DFT results

| Formula | Symmetry | Functional | Volume [Å³ per atom] | lab value |
|---|---|---|---|---|
| KLiCdSe₂ | P3m1, no. 156 | r2SCAN+rVV10 | 25.7 | - |
| Cu₈AgAl₄ | Pmm2, no. 25 | r2SCAN | 13.2 | - |
| K₆PbF₈ | R3̄, no. 148 | r2SCAN | 18.7 | - |
| C₃H₅KO₄ | P2₁/c, no. 14 | r2SCAN+rVV10 | 9.7 | - |
| La₂ZnScSe₅ | Cmc2₁, no. 36 | r2SCAN | 24.5 | - |
| KCd₃Cl₇·4H₂O | P2₁/m, no. 11 | r2SCAN+rVV10 | 15.8 | volume 16.45 Å³/atom (diffraction) |
| ScAu₃Al | C2/m, no. 12 | r2SCAN | 17.4 | - |
| AgCu₂ThCl₈ | P1̄, no. 2 | r2SCAN+rVV10 | 25.2 | - |
| NbNiRhIn | F4̄3m, no. 216 | r2SCAN | 15.5 | - |
| CsLiCoBr₄ | P2₁/m, no. 11 | r2SCAN+U+rVV10 | 30.7 | - |
| TiFe2Ir | F-43m | r2SCAN | 13.4 | - |
| Ca₄IrPt | C2/c, no. 15 | r2SCAN | 26.7 | - |
| CsGaCr₂O₈ | P3̄m1, no. 164 | r2SCAN | 17.1 | - |
| LaNiAl₆ | P4/mmm, no. 123 | r2SCAN | 18.6 | - |
| G-phase Ta6Fe16Si7 | Fm-3m | r2SCAN | 12.5 | - |
| La₃Hf | I4/mmm, no. 139 | r2SCAN | 31.8 | - |